Computed values

Crystal	Space group	System	Method	Remark	Cell volume per atom [Å³/atom]	lab value
Au4O3S3	C2, #5	-	LDA	-	16.2	-
VMnS4	P-6m2, #187	-	PBE+D3(BJ)	-	15.9	-
Mg2SSe	Ima2, #46	-	PW91	-	24.9	-
TiZrHf2O8	C222, #21	-	r²SCAN+D3(BJ)	-	13.4	-
VTa3O10	Pm, #6	uniaxial [100] strain of -1%	r2SCAN	-	13.3	-
GaInN2	P-4m2, #115	uniaxial [110] strain of +3%	PBEsol	-	13.4	-
SnAuNi2	Cmcm, #63	uniaxial [100] strain of +2.4%	PBEsol	-	14.3	-
PbAgGd	P6_3/mmc, #194	-	PBE	-	25.5	-
hexagonal zinc monosulfide	-	-	AM05	-	19.4	volume 19.81 Å³/atom (diffraction)
Sn2Cs2Cl3Br3	P-4m2, #115	uniaxial [100] strain of +3.6%	MACE-MPA-0+D3(BJ) (machine-learned potential)	-	37.6	-
Zn5S2Se2Te	Imm2, #44	-	SevenNet-l3i5 (machine-learned potential)	-	23.3	-
A15 IrMo3	-	-	r2SCAN	-	15.4	-
Sn3CuAu2	C2/m, #12	uniaxial [010] strain of -2%	MACE-MPA-0 (machine-learned potential)	-	22.3	-
TaSi5Ge6	P-4m2, #115	at 2 GPa	PBEsol	-	21.3	-
ZnZr2Ti	R-3m, #166	-	SevenNet-l3i5 (machine-learned potential)	-	19.8	-
Zn3Cd2MgO6	C222, #21	-	PET-MAD-S 1.6 (machine-learned potential)	-	13.1	-
Ni3PtCo3Fe	P-4m2, #115	uniaxial [001] strain of +1.6%	PBEsol	-	11.2	-
trigonal tellurium	-	-1.6% biaxial strain parallel to (0001)	PET-OMat-S+D3(BJ) (machine-learned potential)	-	32.4	unstrained Te (P3121): volume 33.94 Å³/atom (diffraction)
Ge3Si3N8	Imm2, #44	-	r2SCAN	-	9.1	-
CuPt-type GaInAs2	-	+3% biaxial strain parallel to (0001)	PBEsol	-	26.6	-
AlY2InN4	P3m1, #156	-0.5% biaxial strain parallel to (0001)	PBEsol	-	15.3	-
Cu3BiS3	R-3, #148	+1.6% biaxial strain parallel to (0001)	PBEsol	-	18.4	unstrained Cu3BiS3 (P212121): volume 19.26 Å³/atom (diffraction)
NiPTe3	C2/m, #12	-	rev-vdW-DF2	-	24.8	-
cubic aluminium antimonide	-	+0.8% biaxial strain parallel to (001)	PBEsol	-	29.4	unstrained AlSb (F-43m): volume 28.86 Å³/atom (diffraction)
SnGeSi4P8	Pm, #6	-	PBE	-	21.9	-
B11 ZrAg	P4/nmm	-	PBEsol	-	19.4	volume 19.85 Å³/atom (diffraction)
AlInGa2Sb4	Pm	+0.8% biaxial strain in the (001) plane	PET-OMAD-S (machine-learned potential)	-	30.4	-
yttrium monoaluminate	R32, #155	-	PBEsol	-	11.3	YAlO3 (P63/mmc): volume 12.34 Å³/atom (diffraction)
pyrite-type zinc diselenide	-	-	PBEsol	-	20.3	-
Mo8ZrHf3	R3m, #160	+0.8% biaxial strain parallel to (0001)	PBEsol	-	17.7	-
CoMnCS	Pmn21	-	MACE-MPA-0 (machine-learned potential)	doubtful: it relaxed to a cell whose proportions differ from the given one's by over 8%	11.1	-
γ-titanium monoaluminide	P4/mmm, #123	-	PBEsol	-	15.8	-